Calculated properties

Experiment gives CaSO4 (anhydrite, Cmcm) an electronic permittivity of 2.5 (polycrystal, optical frequencies). r²SCAN gives rhombohedral calcium sulphate (CaSO4) (R3m) an electronic dielectric permittivity ε_el (r2SCAN meta-GGA) of 2.16.
r²SCAN gives orthorhombic barium silicide an electronic dielectric permittivity ε_el (r2SCAN meta-GGA) of 9.78.
r²SCAN predicts that BaS2 (I4/mcm) has an electronic dielectric permittivity ε_el (r2SCAN meta-GGA) of 5.03.
r²SCAN gives cubic PaCsSe3 (Pm-3m) an electronic dielectric permittivity ε_el (r2SCAN meta-GGA) of 8.86.
In experiments on AlPO4 (P3221), the electronic permittivity is 2.35 (along c, optical value quoted from Weber's handbook). r²SCAN predicts that AlPO4 (P42/mnm) has an electronic dielectric permittivity ε_el (r2SCAN meta-GGA) of 1.91.
r²SCAN gives TlSe-type thallium indium telluride an electronic dielectric permittivity ε_el (r2SCAN meta-GGA) of 11.21.
r²SCAN gives tetragonal bismuth trioxide (Bi2O3) (P42) an electronic dielectric permittivity ε_el (r2SCAN meta-GGA) of 3.98.
r²SCAN predicts that I-copper tungsten sulfide has an electronic dielectric permittivity ε_el (r2SCAN meta-GGA) of 5.76.
r²SCAN gives tetragonal ErLiO2 an electronic dielectric permittivity ε_el (r2SCAN meta-GGA) of 3.53.
Experimentally, GeO2 (P42/mnm) has an electronic permittivity of 4.1 (in the basal plane). r²SCAN gives hexagonal germanium oxide an electronic dielectric permittivity ε_el (r2SCAN meta-GGA) of 2.94.
As measured, MgSe (rock-salt, Fm-3m) has an electronic permittivity of 5.95. r²SCAN gives cubic magnesium selenide (MgSe) (P-43m) an electronic dielectric permittivity ε_el (r2SCAN meta-GGA) of 3.84.
r²SCAN gives monoclinic niobium dioxide fluoride (NbO2F) (Cc) an electronic dielectric permittivity ε_el (r2SCAN meta-GGA) of 4.26.
r²SCAN predicts that monoclinic Zr3Ca5Ge7TeO28 (P2/m) has an electronic dielectric permittivity ε_el (r2SCAN meta-GGA) of 4.14.
r²SCAN predicts that KCN (R3m) has an electronic dielectric permittivity ε_el (r2SCAN meta-GGA) of 2.25.
r²SCAN predicts that monoclinic In4CaNa15O9F11 (Pm) has an electronic dielectric permittivity ε_el (r2SCAN meta-GGA) of 2.60.
r²SCAN gives cubic aluminum trifluoride (AlF3) (I4132) an electronic dielectric permittivity ε_el (r2SCAN meta-GGA) of 1.62.